Computed values

CaFeSi₂O₆ hedenbergite
functional: r²SCAN+U
modulus of rigidity (G): 51.1 GPa
Young's modulus of elasticity: 134 GPa
Poisson ratio: 0.31
ρ_calc: 3.64 g/cm^3
B: 112 GPa
Ranganathan–Ostoja-Starzewski anisotropy index: 1.3
measured: shear modulus 61.8 GPa (Brillouin scattering), density 3.62 g/cm³ (hedenbergite, monoclinic), bulk modulus 119 GPa (hedenbergite, K' assumed 4, DAC powder XRD)

orthorhombic TbNi(SO₄)(OH)₃ (space group Pnma)
functional: HSE
remark: 4f levels left out
calculated bandgap: 5.66 eV